DFT results

formula, space group, case, method, result, experiment
triclinic C10H7N3, P-1, (010)-plane biaxial strain: -1.2%, rVV10, average volume per atom 9.9 Å^3/atom, "unstrained C10H7N3 (P-1): volume = 10.56 Å³/atom (293 K, diffraction)"
trigonal RuIrCo intermetallic, P3m1, -, optB88-vdW, calculated Eg 0.00 eV, -